First-principles data

ScB2 in P6/mmm, on the lattice of YB2 by PET-OMAD-S (machine-learned potential) -> B0 88 GPa [lab value: ScB2 (P6/mmm): bulk modulus 196 GPa (powder, high-pressure X-ray diffraction)]
Nb2CN in P4/mmm by PBE -> electronic DOS in a window of about ±0.2 eV centered on the Fermi energy 0.429 states/eV per atom, ⟨vF⟩ 8.118 10⁵ m/s
InAl2NAs2 in I-4m2 by r²SCAN -> V/N 19.1 A^3/atom
B2 OsSi by PBEsol -> crystallographic density Dx 14.35 g/cc, average nearest-neighbor distance 2.541 Å, a-axis lattice constant 2.935 Å, average Os-site bond length (8 nearest neighbors) 2.541 Å [lab value: density 13.98 g/cm³ (CsCl type), a = 2.96 Å (B2)]
fcc Au by PBE -> elastic stiffness coefficient c44 27.46 GPa, polarization-averaged intraband plasma energy 8.765 eV, direction-averaged ρλ 8.633 10⁻¹⁶ Ω m², Poisson's ratio (Voigt–Reuss–Hill average) 0.435, vL (polycrystal) 3.024 km/s, polycrystalline transverse sound velocity 1.023 km/s [lab value: C44 42 GPa (fcc), plasma energy 9 eV, Poisson's ratio 0.425 (300 K), longitudinal speed of sound 3240 m/s (293 K, hard drawn), transverse speed of sound 1200 m/s (293 K, hard-drawn)]
zinc-blende ZnSe in F-43m, +1% biaxial strain in the (001) plane by r²SCAN -> computed minimum direct band gap 1.779 eV [lab value: unstrained ZnSe (zincblende, F-43m): band gap 2.7 eV (298 K)]
2H-Ag, started as hcp by PBEsol (remark: doubtful) -> ⟨vF⟩ 12.42 10⁵ m/s, E − E_fcc 4.30 meV atom⁻¹
ZrSiTe in P4/nmm by PBEsol (remark: without LO-TO splitting) -> maximum zone-center phonon frequency (no LO-TO splitting) 330 cm^-1